Simulation summary

[PBE+D3] Ga6InP2Sb5 (R3m, rhombohedral): formation energy per atom = -0.2 eV atom⁻¹
[PBEsol] GaInAs2 (P3m1): average volume per atom = 26 Å³ per atom
[PBEsol] ordered PtGe0.5Si0.5 (Pmc2_1, orthorhombic), -1.5% [010] uniaxial strain: density of electronic states g(E) within roughly 0.4 eV on either side of the Fermi level = 0.253 states/eV per atom, strain energy Es = 1.968 meV/atom, uniaxial tensile stress (negative in compression) = -2.521 GPa
[rigid-ion Morse (force field)] ordered Ba0.5Sr0.5ZrO3 (Amm2, orthorhombic), -1.5% [010] uniaxial strain (remark: doubtful): average volume per atom = 14 Å³ per atom
[r2SCAN+rVV10] In3SbSe3Te3 (Pm, monoclinic), fixed Bi3SbSe3Te3 cell: theoretical lowest direct bandgap = 0.565 eV
[PBE] AlCuPt2 (P4/mmm, tetragonal), +1.2% [001] uniaxial strain: theoretical E_gap = 0.0 eV
[r2SCAN+D3(BJ)] SnHfS2Se2 (P3m1, trigonal): lowest zone-centre optic mode frequency (negative when imaginary) = 19.52 cm⁻¹
[PBE] HgZn3Se4 (Cm): conduction-band effective mass = 0.05 m₀
[PET-OMAD-S (machine-learned potential)] NaC8 (Fddd, orthorhombic): Hill-averaged shear modulus GH = 90.18 GPa, Hill-averaged Young's modulus = 218.0 GPa, Poisson's ratio from the Hill-averaged bulk and shear moduli = 0.209, polycrystalline P-wave velocity = 10.91 km/s, shear sound speed (polycrystalline) = 6.618 km/s, θD from elastic constants = 989.0 K
[PBEsol] Sn2GeTe3 (P-3m1, trigonal), (11-20)-plane biaxial strain: +1%: (11-20) out-of-plane strain = -0.705 %
[PBEsol] ordered Sn0.5Si0.5O2 (P2_1/c, monoclinic), at p = 8 GPa: lowest zone-centre optic mode frequency (negative when imaginary) = 137.7 cm⁻¹, orientationally averaged electronic relative permittivity εr,∞ = 3.980, mean long-wavelength refractive index = 1.995
[SevenNet-l3i5 (machine-learned potential)] Mg2Ge3O8 (P6_3mc, hexagonal): average volume per atom = 11 Å³ per atom
[LDA] Al4Cu15 (P4/mmm, tetragonal): density of electronic states g(E) within roughly 0.4 eV on either side of the Fermi level = 0.294 states/eV per atom
[HSE06@PBE] Nb2SrBa3O9 (P6_3/mmc, hexagonal): theoretical lowest direct bandgap = 5.341 eV
[PBE+D3(BJ)] ordered AlAs0.5P0.5 (P-4m2, tetragonal), uniaxial strain ∥ [001]: +3%, transverse dimensions constant: lowest zone-centre optic mode frequency (negative when imaginary) = 120.6 cm⁻¹, orientationally averaged electronic relative permittivity εr,∞ = 8.811
[SevenNet-0+D3(BJ) (machine-learned potential)] ordered Hf0.25Zr0.5Ti0.25Se2 (I-42m, tetragonal): formation energy per atom = -1.2 eV atom⁻¹
[PBE0@PBE] ZnCd2Se3 (I-4m2, tetragonal): theoretical E_gap = 2.2 eV [lab value: ZnCd2Se3 (alloy, P63mc): band gap 1.99 eV (295 K, photoluminescence)]
[PBE] In2YN3 (P-3m1, trigonal): average volume per atom = 14 Å³ per atom
[PBE+rVV10L] PbSiN2 (P3m1, trigonal), (0001)-plane biaxial strain: +0.5% (remark: doubtful): conduction-band effective mass = 0.59 m₀
[PBEsol] HfZrN2 (P-6m2) (remark: doubtful): mean Fermi velocity ⟨vF⟩ = 4.978 10⁵ m/s
[optB88-vdW] RuBr3 (P63/mcm), +1.2% biaxial strain in the (0001) plane: density of electronic states g(E) within roughly 0.2 eV on either side of the Fermi level = 0.742 states/eV per atom
[GLLB-SC] ordered CuScS1.5Se0.5 (C2, monoclinic), at p = 0.5 GPa: theoretical lowest direct bandgap = 2.807 eV
[r2SCAN] ordered Cd0.25Zn0.75S0.75Se0.25 (Cm, monoclinic), (001)-plane biaxial strain: +0.8%: strain energy Es = 0.867 meV/atom, average in-plane stress (tensile positive) = 0.789 GPa
[MACE-MPA-0 (machine-learned potential)] Ni4CoFe3Mn2 (P4mm, tetragonal): Hill-averaged shear modulus GH = 76.53 GPa, Hill-averaged Young's modulus = 192.1 GPa, elastic tensor component C11 = 234.5 GPa, elastic tensor component C12 = 14.87 GPa, elastic tensor component C13 = 120.6 GPa, elastic tensor component C33 = 250.0 GPa